Calculated properties

Q: What does SCAN0 give for Ba3SrNb2O9 in P-3m1 (-4.5% biaxial strain in the (10-10) plane, other dimensions held)?
A: The calculated direct band gap is 5.716 eV.

Task: estimate the rigid-ion Morse (force field) result for monoclinic ZrO2 in P21/c (-3.6% uniaxial strain along [010], other dimensions held).
Answer: elastic strain energy 22.25 meV atom⁻¹ and uniaxial stress (tension positive) -12.20 GPa

Task: estimate the r²SCAN result for In2BAlSb4 in Pm.
Answer: volume per atom 29 Å^3/atom

Q: What does r²SCAN+D3(BJ) give for AsFCl2 in Cm (3 GPa) (remark: without LO-TO splitting)?
A: The highest optical phonon frequency at Γ is 554 cm-1.

Q: What does GGA-PBEsol give for Pd2PtAl in P4/mmm?
A: The E_form is -0.6 eV/atom.

Task: estimate the GGA-PBEsol result for Hf2NbAlC4 in Pmmm (on the lattice of Hf2ZrAlC4).
Answer: density of electronic states g(E) within roughly 0.2 eV on either side of the Fermi level 0.147 states/eV per atom

Q: What does SOGGA give for Sc3MoRu4 in P4/mmm?
A: The density of electronic states g(E) within roughly 0.2 eV on either side of the Fermi level is 0.516 states/eV per atom.

Task: estimate the r²SCAN+D3(BJ) result for ordered Ba0.5Ca0.5SnO3 in Imm2 (remark: without LO-TO splitting).
Answer: highest optical phonon frequency at Γ 755 cm-1

Task: estimate the r²SCAN result for KMgZnBO3Br2 in R3.
Answer: volume per atom 23 Å^3/atom

Q: What does HISS give for Sc3Ir2Zn in P4/mmm?
A: The calculated band-gap energy is 0.0 eV.

Task: estimate the r²SCAN result for Ga3AlP2As2 in P3m1 (+2.4% uniaxial strain along [1-100], other dimensions held) (remark: doubtful).
Answer: average electronic part of the relative permittivity 9.650 and mean long-wavelength refractive index 3.106

Q: What does r²SCAN give for Ru2Si in Fm-3m (remark: without LO-TO splitting)?
A: The highest optical phonon frequency at Γ is 401 cm-1.

Q: What does GGA-PBEsol give for ScInGaN3 in P3m1?
A: The volume per atom is 11 Å^3/atom.

Task: estimate the HSE06 result for Be2Zn2TeS3 in Cm.
Answer: calculated direct band gap 2.985 eV

Task: estimate the GGA-PBEsol result for BaAlGaB2O7 in R3 (+2.4% uniaxial strain along [11-20]) (remark: without LO-TO splitting).
Answer: highest optical phonon frequency at Γ 1279 cm-1

Task: estimate the GGA-PBEsol result for Sn4CdSTe4 in R3m.
Answer: E_form -0.3 eV/atom

Task: estimate the r²SCAN+rVV10 result for HfW2O8 in P-3m1 (remark: doubtful: it relaxed to a cell whose proportions differ from the given one's by over 8%).
Answer: E_form -2.7 eV/atom

Task: estimate the LAK result for LiSnAs in R-3m (remark: doubtful: it includes the strain energy of another functional's geometry).
Answer: E_form -0.3 eV/atom

Q: What does Stillinger-Weber (force field) give for ZnS in R3m (+4.5% biaxial strain in the (0001) plane)?
A: The volume per atom is 21 Å^3/atom.
When unstrained ZnS (16-layer polytype, P63mc) is measured, the volume is 19.78 Å³/atom (diffraction).

Task: estimate the GGA-PBEsol result for LiScAlBiO6 in R3.
Answer: c33 244.1 GPa, c44 71.12 GPa, highest Gamma-point phonon wavenumber of the calculated cell 669.2 cm-1, energy relative to the composition-weighted average of LiSc2BiO6 and LiAl2BiO6 in their R3 forms 18.93 meV atom⁻¹, ν_H 0.275 and polycrystalline longitudinal sound velocity 6.298 km/s

Q: What does HSE12s give for LiPdP in F-43m (lattice parameters set to CuPdP values)?
A: The calculated band-gap energy is 0.0 eV.

Task: estimate the r²SCAN+D3(BJ) result for CaMnAs in P4/nmm (remark: doubtful).
Answer: Voigt–Reuss–Hill shear modulus 47.76 GPa, aggregate Young's modulus Y (VRH) 114.7 GPa, c11 130.0 GPa, c12 40.93 GPa, c13 31.31 GPa and c33 111.1 GPa

Q: What does PET-MAD-S 1.6 (machine-learned potential) give for HfZrCN in Pmn21?
A: The Voigt–Reuss–Hill shear modulus is 128.8 GPa, the aggregate Young's modulus Y (VRH) is 323.1 GPa, the ν_H is 0.254, the polycrystalline longitudinal sound velocity is 6.415 km/s, the aggregate shear-wave velocity V_S is 3.684 km/s and the Debye characteristic temperature from elastic data is 519.0 K.

Task: estimate the GGA-PBEsol result for RhAl3 in Pm-3m.
Answer: volume per atom 14 Å^3/atom

Task: estimate the r²SCAN result for ordered Ga0.5Al0.5BN2 in Pm.
Answer: compression modulus 270 GPa

Q: What does HSEsol give for MgYPt4 in F-43m?
A: The volume per atom is 17 Å^3/atom.

Task: estimate the r²SCAN+D3(BJ)-ATM result for Hf3C2N in P-3m1.
Answer: E_form -1.5 eV/atom

Task: estimate the r²SCAN result for ordered Sn0.125Ge0.25Si0.625 in Pmm2 ((100) plane strained biaxially by -3.6%, remaining dimensions unchanged).
Answer: calculated band-gap energy 0.0 eV

Task: estimate the r²SCAN result for SrWF6 in P312.
Answer: ρ_calc 4.746 g/cc, mean NN distance 2.024 Å, a 5.373 Å, cell length c 5.394 Å and ⟨d_NN⟩ (W site, 6-fold coordination) 1.967 Å

Q: What does HSE06 give for SrBe2PAs in I4mm?
A: The electron effective mass is 0.36 m0.

Task: estimate the r²SCAN+D3(BJ)-ATM result for Rh2O3(II)-type Ga2O3 (-1% (100) biaxial strain).
Answer: calculated band-gap energy 3.3 eV
As measured, unstrained Ga2O3 (monoclinic, C2/m) has a band gap of 4.9 eV.

Task: estimate the HSE06 result for AlB2-type TaB2 in P6/mmm (+2.4% biaxial strain in the (10-10) plane, other dimensions held).
Answer: density of electronic states g(E) within roughly 0.2 eV on either side of the Fermi level 0.306 states/eV per atom, average Fermi velocity 9.711 10⁵ m/s, elastic strain energy 24.07 meV atom⁻¹ and direction-averaged in-plane stress σ_ip (positive for tension) 16.77 GPa